{"formula": "rhombohedral CuRb₅Sb₂", "sg": "R-3m, no. 166", "xc": "PBEsol", "directionally averaged hole effective mass (harmonic mean) [m_0]": 1.084}
{"formula": "tetragonal Pt₂Rh₄Sc₂B", "sg": "I4/mmm, no. 139", "xc": "PBEsol", "C33 [GPa]": 348.9, "C44 [GPa]": 101.5, "ν (Hill average)": 0.306, "longitudinal wave velocity of the polycrystalline aggregate [km/s]": 5.497, "isotropic aggregate V_S [km/s]": 2.909, "Debye temperature from elastic wave velocities [K]": 400.7}
{"formula": "rhombohedral Al₃NiPt₂", "sg": "R3m, no. 160", "case": "Ga_Al (site 2 of 3), doped with 16.7% gallium", "xc": "r2SCAN", "density of states within about 0.4 eV of the Fermi energy [states/eV per atom]": 0.465}
{"formula": "tetragonal Cu₂MgGeSe₄", "sg": "I-42m, no. 121", "xc": "r²SCAN+D3(BJ)", "E_form [eV per atom]": -0.56}
{"formula": "tetragonal CoNb₈", "sg": "I4/mmm, no. 139", "case": "(100) facet, 9.6-Å-thick slab", "xc": "HISS", "remark": "doubtful: it includes the strain energy of another functional's geometry", "E_surf [J/m²]": 2.10}
{"formula": "W2B", "sg": "I4/mcm", "case": "O substituting for B, 25% O", "xc": "HISS", "density of states within about 0.4 eV of the Fermi energy [states/eV per atom]": 0.360}
{"formula": "trigonal PtPdGe", "sg": "P3m1, no. 156", "case": "(11-20) facet, 6.1-Å-thick slab", "xc": "v2-sregTM", "work function φ [eV]": 4.81}
{"formula": "tetragonal Ni₄Rh₃PdAs₂P₂", "sg": "I4mm, no. 107", "xc": "PBEsol", "E_form [eV per atom]": -0.55}
{"formula": "Ba3Ca3AsP5", "sg": "R3", "xc": "r2SCAN", "average volume per atom [Å^3/atom]": 29.5}
{"formula": "TiSn3S8", "sg": "P2/m", "case": "sheet, 1 layer", "xc": "r2SCAN", "remark": "doubtful: it includes the strain energy of another functional's geometry", "E_form [eV per atom]": -0.71}
{"formula": "trigonal Sn₃In₃Au₃Pd", "sg": "P3m1, no. 156", "case": "neutral Sn_Au (next to 1 Au, 1 In and 6 Sn), 30 atoms per supercell", "xc": "LDA", "remark": "doubtful", "density of states within about 0.4 eV of the Fermi energy [states/eV per atom]": 0.380}
{"formula": "double perovskite WCaBa₂O₆", "sg": "Fm-3m, no. 225", "case": "(110) facet, 5.9-Å-thick slab", "xc": "HSE06", "E_surf [J/m²]": 0.93}
{"formula": "tetragonal NiPtFe₂", "sg": "I-4m2, no. 119", "xc": "r2SCAN", "density of states within about 0.2 eV of the Fermi energy [states/eV per atom]": 0.710, "mean Fermi speed [10⁵ m/s]": 3.499, "DOS spin polarization near E_F [%]": -62.70, "maximum local spin moment [μB]": 3.058}
{"formula": "orthorhombic Ir₂LaSiGe", "sg": "I2₁2₁2₁, no. 24", "xc": "PET-MAD-S 1.6 (machine-learned potential)", "E_form [eV per atom]": -0.99}
{"formula": "La3CoAl3Si2", "sg": "P-62m", "xc": "PET-OMat-S (machine-learned potential)", "average volume per atom [Å^3/atom]": 21.4}
{"formula": "trigonal ordered Hg₀.₂₅Zn₀.₇₅S", "sg": "P3m1, no. 156", "xc": "HSE06", "E_form [eV per atom]": -0.77}
{"formula": "stannite-type ZnCu₂GeTe₄", "case": "Hf_Zn, 1 in every 4 substituted", "xc": "PBEsol", "calculated HOMO-LUMO gap [eV]": 0.000}
{"formula": "rhombohedral IrSc₃O₆", "sg": "R-3, no. 148", "case": "neutral v_Sc, 40 atoms per supercell", "xc": "DD-RSH-CAM", "remark": "doubtful", "calculated widest DOS gap near the Fermi level E_F [eV]": 2.413}
{"formula": "cubic RhRuTi₂", "sg": "Fm-3m, no. 225", "case": "(110) facet, 4.3-Å-thick slab", "xc": "r2SCAN", "work function φ [eV]": 4.25}
{"formula": "tetragonal CaBaSb", "sg": "P4/nmm, no. 129", "case": "(100) facet, 7.4-Å-thick slab", "xc": "LDA", "work function φ [eV]": 2.89}
{"formula": "tetragonal Cu₃MgBa₂As₄", "sg": "P-4m2, no. 115", "xc": "HSE06", "density of states within about 0.4 eV of the Fermi energy [states/eV per atom]": 0.159}
{"formula": "Rb2BaCd2Se3S", "sg": "Cm", "xc": "r2SCAN", "remark": "doubtful", "directionally averaged hole effective mass (harmonic mean) [m_0]": 0.998}
{"formula": "RbLi2AcBi2", "sg": "C2/m", "xc": "PBEsol", "average volume per atom [Å^3/atom]": 32.6}
{"formula": "monoclinic SnAg₂SbTe₄", "sg": "P2/m, no. 10", "case": "neutral Te_Sb, 32 atoms per supercell", "xc": "r²SCAN+SOC", "density of states within about 0.4 eV of the Fermi energy [states/eV per atom]": 0.308}
{"formula": "Au3AgZn4", "sg": "R-3m", "xc": "PBEsol", "E_form [eV per atom]": -0.20}
{"formula": "GeS", "sg": "R3m", "case": "(11-20) surface, 5.6 Å film", "xc": "PBEsol+SOC", "ionization energy [eV]": 4.71, "experiment": "GeS (orthorhombic layered, Pnma): ionisation energy = 5.74 eV (XPS)"}
{"formula": "trigonal Mg₅SrP₄", "sg": "P-3m1, no. 164", "case": "(11-20) facet, 6.3-Å-thick slab", "xc": "HISS", "calculated smallest direct gap [eV]": 1.906}
{"formula": "Pd4AgO8", "sg": "C2/m", "xc": "r²SCAN+rVV10", "density of states within about 0.4 eV of the Fermi energy [states/eV per atom]": 0.524}
{"formula": "Nb3Ga2C", "sg": "P4132", "case": "(001) surface, 3.5 Å film", "xc": "WC", "remark": "doubtful: it includes the strain energy of another functional's geometry", "E_surf [J/m²]": 2.63}
{"formula": "Bi₂CaS₄", "case": "neutral v_S (6-fold site) in a sheet, 28-atom simulation cell, with respect to the elemental phases", "xc": "r²SCAN+D3(BJ)-ATM", "formation enthalpy [eV]": 3.49}
{"formula": "monoclinic Pt₈Y₂P", "sg": "Cm, no. 8", "case": "neutral v_Pt (site 4 of 5), 33-atom simulation cell, with respect to the elemental phases", "xc": "r2SCAN", "formation enthalpy [eV]": 1.90}
{"formula": "monoclinic Cu₆Mg₆Ca", "sg": "C2/m, no. 12", "case": "Mn_Cu (site 2 of 2), 1 in every 12 substituted", "xc": "optB88-vdW", "remark": "doubtful: it includes the strain energy of another functional's geometry", "substitution energy E_sub [eV]": 0.87}